First-principles data

Compound  Symmetry  Case  Method  Remark  Result  measured
Bi₂Ge₃O₉  P6₃/m  -  BLYP  -  elastic tensor component C33 52.8 GPa; elastic tensor component C44 21.8 GPa; elastic tensor component C66 34.2 GPa  -
ReCl3  R-3m  -  revPBE+D3  -  cell parameter a 10.255 Å; cell length c 19.774 Å  a = 10.27, c = 20.37 Å
Ho₂Ba₃P₄S₁₆  Pbcn  -  PBE+D3  -  volume per atom 24.1 A^3/atom  volume = 24.58 Å³/atom (293 K, diffraction)
chalcopyrite cadmium tin diarsenide  -  -  HSEsol  -  cell parameter a 6.079 Å; cell length c 11.908 Å  a = 6.093, c = 11.936 Å (chalcopyrite, 300 K)
Rh2Si  Pnma  -  HSE06  -  formation energy -0.93 eV/atom  -
In₂BaO₄  P2₁/c  -  PBE0  -  calculated band gap 3.50 eV  band gap = 2.8 eV (monoclinic, powder, diffuse reflectance)
CaWO4  I41/a  -  vdW-DF3-opt2  -  isotropic shear modulus 35.8 GPa; Young's modulus (isotropic average) 94.0 GPa; effective isotropic Poisson ratio 0.311; elastic tensor component C11 149 GPa; elastic tensor component C12 67.2 GPa; elastic tensor component C13 47.2 GPa  shear modulus = 37 GPa, Young's modulus = 96 GPa, Poisson's ratio = 0.299 (tetragonal, 293 K, Hill average of measured adiabatic single-crystal elastic constants), C11 = 143 GPa (single crystal, 293 K), C12 = 62.6 GPa (tetragonal, single crystal, 298 K), C13 = 50.4 GPa (single crystal, 293 K)
hausmannite (manganomanganic oxide)  -  -  revPBE, Reuss's bound, as under hydrostatic pressure  -  K0 96 GPa  bulk modulus = 137.4 GPa
B2 caesium iodide  -  -  r2SCAN+D3  of the electrons alone, at long wavelengths  refractive index n 1.78; birefringence δ 0.000  refractive index = 1.7876 (CsCl structure, at 589 nm, 298 K)
rhombohedral arsenic  -  -  optB86b-vdW  -  volume per atom 21.9 A^3/atom  volume = 21.52 Å³/atom (299 K, diffraction)
pyrite-type OsS2  Pa-3  on the r2SCAN structure  LC-ωPBE  -  calculated band gap 5.20 eV  optical gap = 2.0 eV (300 K, direct)
monoclinic nickel diphosphide  C2/c  -  r²SCAN  -  cell parameter a 6.480 Å; b-axis length 5.579 Å; cell length c 5.599 Å; β 119.12 deg  a = 6.374, b = 5.616, c = 5.629 Å (single crystal, 100 K, single-crystal X-ray diffraction, on the paper's own axes)
BaMn2P2  I4/mmm  -  r2SCAN+D3  -  local spin moment on Mn 3.66 μB  ordered moment = 4.2 μB (for Mn, give or take 0.1, at a low temperature)
spinel V₂FeO₄  -  -  GGA-PBEsol  -  isotropic shear modulus 45.7 GPa; Young's modulus (isotropic average) 127 GPa; effective isotropic Poisson ratio 0.389; elastic tensor component C11 241 GPa; elastic tensor component C12 167 GPa; elastic tensor component C13 167 GPa  -
In₂Li₂GeS₆  Cc  on the r2SCAN structure  GLLB-SC  -  calculated Eg (direct) 3.80 eV  band gap = 3.45 eV (powder)
L12 IrMn₃  Pm3̄m  -  r2SCANh  -  magnetization M 1.01 μ_B/atom  -
iron(II) orthogermanate (Fe₂GeO₄)  Fd3̄m  -  r²SCAN  -  local spin moment on Fe 3.48 μB  ordered moment = 4.05 μB (for Fe, 1.8 K, neutron powder diffraction)
Bi₁₂GeO₂₀  I23  -  r²SCAN  -  ε∞ 5.68  -
MnP-type PtGe  Pnma  -  LAK  -  formation energy -0.41 eV/atom  formation enthalpy = -91 kJ/mol (by direct synthesis calorimetry)
pyrochlore LHO  -  -  AM05  without LO-TO splitting  top zone-centre optical mode 753 cm-1  highest zone-centre phonon = 755 cm⁻¹ (pyrochlore, powder, highest Raman-active mode, F2g, Raman spectroscopy)
CdCs₂Ge₃S₈  P2₁2₁2₁  -  r2SCAN+D4  -  formation energy -0.83 eV/atom  -
D022 tantalum trialuminide  -  -  AM05  -  volume per atom 15.6 A^3/atom  volume = 15.75 Å³/atom (293 K, diffraction)
InBiBa₂S₅  Cmc2₁  -  BLYP  -  cell parameter a 4.276 Å; b-axis length 19.065 Å; cell length c 13.291 Å  a = 4.253, b = 18.252, c = 12.685 Å (293 K, diffraction, on the paper's own axes)
lead tetraborate (PbB₄O₇)  Pmn2₁  -  MS2  -  formation energy -2.28 eV/atom  formation enthalpy = -2858 kJ/mol (298 K)
B1 strontium monoxide  -  on the r2SCAN structure  G₀W₀@r2SCAN  -  calculated Eg (direct) 5.78 eV  smallest direct gap = 5.79 eV (at X, at an unstated temperature, by optical measurements, on a single crystal)
Pb₂RbCl₅  P2₁/c  -  HSE06+D3  -  calculated Eg (direct) 4.74 eV  band gap = 4.83 eV (monoclinic)
CuInTe2  I-42d  -  SCAN  -  isotropic shear modulus 22.2 GPa; Young's modulus (isotropic average) 57.9 GPa; effective isotropic Poisson ratio 0.303; elastic tensor component C11 68.0 GPa; elastic tensor component C12 40.1 GPa; elastic tensor component C13 39.6 GPa  Young's modulus = 64 GPa (chalcopyrite, ultrasound), Poisson's ratio = 0.313
CrB-type scandium monosilicide  -  -  rVV10  -  volume per atom 18.2 A^3/atom  -
yttrium chromate(V) (YCrO₄)  I4₁/amd  -  RPBE  -  local spin moment on Cr 0.76 μB  -
Zn₂MoO₇Se  P2₁  -  r2SCAN+D4  -  calculated Eg (direct) 4.13 eV  -
cubic zirconium tungstate  P2₁3  -  B3LYP  -  cell parameter a 9.267 Å  a = 9.155 Å (302 K, diffraction)
WOCl4  I4  -  vdW-DF-cx  without LO-TO splitting  top zone-centre optical mode 777 cm-1  -